We ran HSE06 with spin-orbit coupling where it matters, at 300 K on AuPO4 (space group C2/c) and found that its HSE06 electron DOS mass is 4.61 m₀.
We ran a hybrid's calculation of manganese's light (HSE06 ΔSCF on r²SCAN+U's structure, scaled to measurement) on SnCaF6 (space group R-3) and found that its luminescence energy of divalent manganese is 2.349 eV.
We ran r²SCAN+U+rVV10 on V4Zn2O9 (space group P1) and found that its average volume per atom is 10 A^3/atom.
When LiHgAsO4 (space group I-4) is calculated with HSE06 hybrid DFT, the calculated minimum direct energy gap is 3.69 eV.